crystal, symmetry, method, atomic volume [A^3/atom], observed
AgAu3In4Te8, P1, r2SCAN+rVV10, 32.9, -
trigonal Ga6Cu3Co, P3m1, revTPSS, 14.2, -
triclinic Cr8InY7Te8O48, P-1, r2SCAN+U, 12.2, -
tetragonal SbXe8I7F56, I4, r2SCAN+rVV10, 16.6, -
hexagonal ordered Rb0.5Na0.5Hg2, P6/mmm, r2SCAN+rVV10, 28.9, -
monoclinic Rh8MgK7Rb16Cl48, Cm, HSEsol, 31.3, -
triclinic ZnCu2SiTeS3, P1, r2SCAN+rVV10, 19.6, -
hexagonal PtSrSb, P-6m2, r2SCAN, 27.0, -
tetragonal ordered CdSn0.5Si0.5P2, I-4, HSE06, 23.3, -
HgCd4Se5, P3m1, r2SCAN+rVV10, 28.5, -
orthorhombic LiMoO6P, Pna2_1, r2SCAN, 10.7, "LiMoO6P (P21/c): volume 12.47 Å³/atom (293 K, diffraction)"
Ba2CoMoO6, Fm-3m, r2SCAN, 13.2, volume 13.22 Å³/atom (diffraction)
ScIn15Sb16, Cm, r2SCAN+rVV10, 34.8, -
Na6HgBi5, Cmmm, r2SCAN+rVV10, 27.2, -
HgCdO2, C2/m, r2SCAN, 16.1, volume 15.04 Å³/atom (diffraction)
orthorhombic Ba3GeCl2, Immm, r2SCAN+rVV10, 35.5, -